Computed values

Q: What does rev-vdW-DF2 give for Cu3Au-type Pt3Sn (+1% biaxial strain in the (001) plane)?
A: The mean atomic volume is 16.9 Å^3/atom.
In experiments on unstrained Pt3Sn (Pm-3m), the volume is 16.00 Å³/atom (diffraction).